Q: What does DFT (PBE) give for TiVO4 (I-4m2)?
A: The density of states within about 0.2 eV of the Fermi energy is 0.547 states/eV per atom, the DOS spin polarization near EF is 95.23 % and the maximum local spin moment is 0.786 μB.

Q: What does DFT-LDA give for TaHfTe4 (P2/m)?
A: The density of states within about 0.2 eV of the Fermi energy is 0.515 states/eV per atom.

Task: estimate the DFT (r2SCAN) result for SbVS4 (P3m1).
Answer: density of states within about 0.2 eV of the Fermi energy 0.528 states/eV per atom, DOS spin polarization near EF 45.15 % and maximum local spin moment 1.350 μB

Task: estimate the DFT (PBEsol) result for NaCl-type TbN (+1.6% uniaxial strain along [111]) (remark: doubtful).
Answer: density of states within about 0.2 eV of the Fermi energy 2.013 states/eV per atom and DOS spin polarization near EF -96.39 %

Q: What does DFT (r2SCAN) give for Zr2InC MAX phase (P63/mmc) (+2% biaxial strain in the (0001) plane) (remark: doubtful: the average over energy may be far from the value at the Fermi level itself, and can even change the other way)?
A: The density of states within about 0.2 eV of the Fermi energy is 0.270 states/eV per atom.

Task: estimate the PBE+D3(BJ) result for HgBr (I41/amd).
Answer: density of states within about 0.2 eV of the Fermi energy 0.638 states/eV per atom

Task: estimate the DFT (PBE) result for B2 TaRu.
Answer: density of states within about 0.2 eV of the Fermi energy 1.558 states/eV per atom and mean Fermi velocity ⟨vF⟩ 3.336 10⁵ m/s

Q: What does DFT (r2SCAN) give for hcp Ni (P63/mmc)?
A: The density of states within about 0.2 eV of the Fermi energy is 1.709 states/eV per atom, the mean Fermi velocity ⟨vF⟩ is 2.495 10⁵ m/s, the DOS spin polarization near EF is -83.08 % and the maximum local spin moment is 0.845 μB.
Measurements on Ni (Fm-3m) find an ordered moment of 0.6 μB (for Ni, reduced to saturation at 0 K).